Computed values

[SOGGA] Sr3CaBr8 (I4/mmm): cell volume per atom = 31 A^3/atom
[rVV10] trigonal Ga3InTe2S2 (P3m1), at 1.5 GPa: cell volume per atom = 27 A^3/atom
[r²SCAN] orthorhombic bismuth metasilicate (Cmc21), -3% strain applied along the [100] axis: computed direct band gap = 3.119 eV
[SevenNet-l3i5 (machine-learned potential)] monoclinic La2SrBaF10 (C2) (remark: doubtful: the cell and its end members may not have kept one structure): BaLaF5–SrLaF5 mixing energy (C2/c endmembers as reference) = 2.654 meV per atom
[HISS] rhombohedral MgBaC2O6 (R-3): wavenumber of the lowest-lying optical phonon at the Brillouin zone centre (negative if imaginary) = 46.07 cm^-1
[GGA-PBEsol] CaAg4P2 (Cmmm), at 2.5 GPa (remark: without LO-TO splitting): maximum zone-center phonon frequency (no LO-TO splitting) = 423 cm^-1
[SevenNet-0 (machine-learned potential)] monoclinic Au2LiNaF8 (C2/m), +3.6% biaxial strain parallel to (001), zero out-of-plane strain (remark: without LO-TO splitting): maximum zone-center phonon frequency (no LO-TO splitting) = 547 cm^-1
[PET-OMat-S+D3(BJ) (machine-learned potential)] TeAsBr (P3m1): c44 = 9.31 GPa, Voigt-Reuss-Hill Poisson ratio ν_VRH = 0.227
[r2SCAN+D3(BJ)] orthorhombic Bi3Ba2 (Immm), biaxial ε∥ = -1%, (001) plane: cell volume per atom = 38 A^3/atom; vs measured: unstrained Bi3Ba2 (Immm): volume 38.43 Å³/atom (293 K, diffraction)
[r²SCAN] monoclinic AgYS2 (C2): formation energy = -1.6 eV per atom
[BEEF-vdW] Sc2InAlN4 (P4mm): reciprocal of the direction-averaged inverse hole effective mass = 0.661 m_0
[AM05] monoclinic calcium triphosphide (C2/m) (remark: doubtful: the gap is so narrow that the bands may be crossed or inverted): computed band gap = 0.1 eV
[r²SCAN] monoclinic YLaLi2Se4 (P2/m): wavenumber of the lowest-lying optical phonon at the Brillouin zone centre (negative if imaginary) = 46.11 cm^-1, orientationally averaged electronic relative permittivity εr,∞ = 5.992, mean long-wavelength refractive index = 2.448
[r2SCAN+rVV10] cubic In4CdMgO8 (F-43m): cell volume per atom = 13 A^3/atom
[PET-OMat-S (machine-learned potential)] rhombohedral SrLi4As2 (R-3m): wavenumber of the lowest-lying optical phonon at the Brillouin zone centre (negative if imaginary) = 89.31 cm^-1
[HSE] orthorhombic VZr2Si2Ge (Cmmm): computed band gap = 0.0 eV
[MGGAC] monoclinic PbAg2GeS2Se2 (C2) (remark: doubtful): electron band mass = 0.48 m_0
[MACE-MPA-0 (machine-learned potential)] TaNiAs (P-62m): wavenumber of the lowest-lying optical phonon at the Brillouin zone centre (negative if imaginary) = 71.92 cm^-1
[HSE] Pt2B (Fm-3m): density of electronic states g(E) within roughly 0.2 eV on either side of the Fermi level = 0.213 states/eV per atom, ⟨vF⟩ = 12.79 10⁵ m/s
[GGA-PBEsol] tetragonal AlHf4P (I422): wavenumber of the lowest-lying optical phonon at the Brillouin zone centre (negative if imaginary) = 96.64 cm^-1, basal-plane ρe-ph at 300 K = 39.16 uOhm cm, phonon-limited resistivity along the c axis at 300 K = 23.97 uOhm cm, λ = 0.238, electronic mean free path ℓ at 300 K = 8.273 nm
[LDA] hexagonal AlMo2TiC2 (P63/mmc): density of electronic states g(E) within roughly 0.4 eV on either side of the Fermi level = 0.446 states/eV per atom
[OFR2] AgAl (Cmcm) (remark: doubtful): ⟨vF⟩ = 10.68 10⁵ m/s
[r²SCAN] Mg4CdZnO6 (P2/m): reciprocal of the direction-averaged inverse hole effective mass = 1.128 m_0
[PET-OMAD-S (machine-learned potential)] orthorhombic NbAg3Se2Te2 (Cmm2): bulk modulus B0 = 25 GPa